Computed values

[Meep, on r2SCAN] NdGeF (Cmcm): wire-grid polarizer extinction ratio at 193 nm = 16.2 dB, wire-grid polarizer transmittance at 193 nm = 28 %
[r2SCAN, from the optical spectrum] Al2ScB6 (P6/mmm): Drude plasma energy ħω_p = 5.75 eV
[rev-vdW-DF2] Al2Se5 (C2/m): net magnetic moment μ = 0.00 μ_B/atom
[optB86b-vdW] Ag2CO3 (P21/m): mean atomic volume = 12.5 A^3/atom; vs lab value: volume 12.57 Å³/atom (diffraction)
[r2SCAN] SrVO6P (P21/c), (010) face: surface energy σ = 0.59 J m⁻²
[Boltzmann transport with scattering in proportion to the density of states (r2SCAN's bands fitted to HSE06's, with spin-orbit coupling)] InSbSe (Pnma), temperature: 600, bands: hse06, doping: 19: n-type Seebeck coefficient S (10¹⁹ cm⁻³, 600 K, DOS-proportional scattering) = -305 uV/K, S (p = 10¹⁹ cm⁻³, T = 600 K, 1/τ ∝ DOS) = 321 uV/K
[HSE06] In8SiO14 (Pmc21): calculated direct gap Eg^dir = 2.57 eV, calculated energy gap including spin-orbit interaction = 2.57 eV
[r2SCAN+rVV10] HfNiBi (F-43m): ρ = 12.51 g/cc, decomposition energy ΔEd (compound minus competing phases) = 142 meV atom⁻¹, atomization energy per atom = 4.97 eV/atom, electronic DOS g(EF) = 0.55 per eV per atom
[Meep, on r2SCAN] PtTmAs (P63/mmc): image contrast of the mask's dense lines = 97.7 %, mask's best-focus shift between two pitches = 5.6 nm
[r2SCAN] TbB2 (P6/mmm): formation energy from the elements = -0.61 eV/atom
[r2SCAN] YPtSb (F-43m), (100) surface (remark: may be polar): surface energy σ = 1.27 J m⁻²
[strained cells' stresses (r2SCAN)] GaLaTe2 (P21/m): P-wave modulus M as provided to AMSET = 88 GPa
[r2SCAN] VZr5Sb2 (I4/mcm), (210) face: surface energy σ = 1.46 J m⁻²
[r2SCAN+rVV10] NbSe2Br2 (P-1): formation energy from the elements = -0.90 eV/atom
[r2SCAN] NiFeAs4 (P2/m): net magnetic moment μ = 0.00 μ_B/atom
[DD-RSH-CAM with spin-orbit coupling] orthorhombic magnesium germanium nitride (Pna21): calculated energy band gap = 4.82 eV; vs lab value: MgGeN2 (Pna21): band gap 4.28 eV (film, optical transmittance)
[r2SCAN] HgAgTeF (Pmma): calculated energy band gap = 0.42 eV
[r2SCAN] Ag2CaSi2 (I4/mmm): net magnetic moment μ = 0.00 μ_B/atom
[r2SCAN+rVV10] Sc2YTe (Cmcm): compression modulus = 68 GPa
[r2SCAN] ZrHfP (Pnma): formation energy from the elements = -1.14 eV/atom
[PBE0] CaNa2P4O12 (P4/nbm): net magnetic moment μ = 0.00 μ_B/atom
[r2SCAN+rVV10] GaAuCa (Pnma): calculated energy band gap = 0.00 eV
[HSE06] freieslebenite (PbAgSbS3): calculated energy band gap = 1.89 eV; vs lab value: band gap 1.5 eV (freieslebenite)
[r2SCAN] TaMo7 (Im-3m): ρ = 11.12 g/cc, decomposition energy ΔEd (compound minus competing phases) = 7 meV atom⁻¹, atomization energy per atom = 5.99 eV/atom, electronic DOS g(EF) = 0.50 per eV per atom